Calculated properties

DFT-PBEsol predicts that monoclinic ZnCd$_{2}$MgTeS$_{3}$ in No. 8 has a volume of 24.9 A^3/atom.
DFT-r2SCAN predicts that monoclinic Y$_{2}$CaSr$_{3}$O$_{6}$ in No. 8 has a volume of 15.3 A^3/atom.
In the lab, In4IrBa (Pmma) shows a volume of 25.03 Å³/atom (273 K, diffraction). PET-OMat-S (machine-learned potential) predicts that orthorhombic In$_{4}$IrBa in No. 51 has a volume of 26.2 A^3/atom.
SevenNet-0 (machine-learned potential) predicts that trigonal Cu$_{3}$NiCo$_{2}$ in No. 156 has a volume of 11.3 A^3/atom.
DFT-PBEsol gives tetragonal Ni$_{2}$Pd$_{4}$Fe$_{8}$CuMn in No. 139 a volume of 12.0 A^3/atom.
r2SCAN+rVV10 gives tetragonal SnMg$_{2}$SiP$_{4}$ in No. 82 a volume of 22.7 A^3/atom.
DFT-PBEsol predicts that orthorhombic GaZn$_{2}$AuSr in No. 42 has a volume of 20.2 A^3/atom.
DFT-HSE06 gives orthorhombic Ga$_{3}$Al$_{5}$Cd$_{6}$Pt$_{2}$Sr$_{4}$ in No. 42 a volume of 23.2 A^3/atom.
r2SCAN+D3(BJ)-ATM gives trigonal NbHg$_{2}$F$_{6}$ in No. 162 a volume of 16.4 A^3/atom.
In experiments on FeSi2 (P4/mmm), the volume is 12.88 Å³/atom (diffraction). DFT-r2SCAN predicts that fluorite-type FeSi$_{2}$ has a volume of 12.7 A^3/atom.
DFT-PBEsol predicts that monoclinic Y$_{5}$SiSe$_{5}$ in No. 12 has a volume of 25.2 A^3/atom.
DFT-PBEsol predicts that cubic PtPd$_{3}$Fe$_{12}$ in No. 229 has a volume of 12.4 A^3/atom.
LAK gives trigonal MgBaO$_{2}$ in No. 152 a volume of 17.3 A^3/atom.
DFT-PBEsol gives CuSnSb in P3m1 a volume of 22.4 A^3/atom.
Stillinger-Weber (force field) predicts that orthorhombic ZnHgS$_{2}$ in No. 26 has a volume of 22.3 A^3/atom.
DFT-HSE06 gives orthorhombic Fr$_{2}$Sb$_{2}$As in No. 69 a volume of 49.6 A^3/atom.
DFT-PBEsol predicts that tetragonal Cd$_{3}$Ce in No. 139 has a volume of 22.9 A^3/atom.
PET-MAD-S 1.6 (machine-learned potential) gives hexagonal Al$_{3}$Pd$_{2}$Sc$_{3}$Si in No. 189 a volume of 17.5 A^3/atom.
DFT-r2SCAN predicts that In2AlGa5P6Sb2 in Cm has a volume of 23.7 A^3/atom.
DFT-r2SCAN gives orthorhombic ZnAuSr in No. 62 a volume of 23.7 A^3/atom.
MACE-MPA-0 (machine-learned potential) predicts that trigonal Si$_{4}$CGe$_{3}$ in No. 156 has a volume of 19.0 A^3/atom.
PET-OMat-S (machine-learned potential) predicts that tetragonal Rh$_{2}$YCa in No. 123 has a volume of 20.3 A^3/atom.
DFT-PBEsol gives Pd2NiTe6 in P-31m a volume of 23.3 A^3/atom.
DFT-r2SCAN predicts that AuAsO3 in C2/m has a volume of 12.8 A^3/atom.
DFT-PBEsol gives trigonal V$_{2}$RuBaO$_{8}$ in No. 164 a volume of 15.4 A^3/atom.
MACE-MPA-0 (machine-learned potential) predicts that BaSrCo4P8 in P4/mmm has a volume of 17.1 A^3/atom.
DFT-HSE06 gives orthorhombic FeOsP$_{2}$ in No. 26 a volume of 12.2 A^3/atom.
DFT-PBEsol predicts that HgIn2PbI2Cl2 in Cm has a volume of 31.9 A^3/atom.
DFT-PBEsol gives Te2SeSO8 in Cm, No. 8 a volume of 15.0 A^3/atom.
DFT-PBEsol gives tetragonal Ni$_{2}$Ru$_{4}$Sc$_{3}$Hf$_{3}$ in No. 139 a volume of 15.9 A^3/atom.
DFT-HSE06 gives monoclinic Al$_{4}$Pt$_{2}$Ir in No. 12 a volume of 15.1 A^3/atom.
r2SCAN+D3(BJ) predicts that monoclinic Sb$_{2}$SSe$_{2}$ in No. 12 has a volume of 26.1 A^3/atom.